First-principles data

Within PET-OMAD-S (machine-learned potential), rhombohedral Sb is found to have a volume of 29.8 Å^3/atom. Measurements on it find a volume of 30.20 Å³/atom (diffraction).
Within DFT-r2SCAN, ZrTi3N4 [Cmmm, No. 65] (-0.8% biaxial strain in the (001) plane) is found to have a density of states within about 0.2 eV of the Fermi energy of 0.401 states/eV per atom, a strain energy per atom of 2.457 meV per atom and a half-trace of the in-plane stress tensor (compression negative) of -4.718 GPa.
CdHg3Zn2O6 [P3m1, No. 156] (at 6 GPa) was studied in DFT-r2SCAN, where its lattice parameter a equals 3.320 angstrom, its c-axis lattice parameter equals 18.14 angstrom, its density equals 9.022 g cm⁻³, its mean nearest-neighbor separation equals 2.036 angstrom, its minimum first-shell distance around Hg equals 2.131 angstrom and its longest Hg bond length in the first coordination shell equals 2.253 angstrom.
CsKCl2 [R-3m, No. 166] (at 2 GPa) was studied in DFT (LDA), where its calculated energy band gap equals 5.09 eV.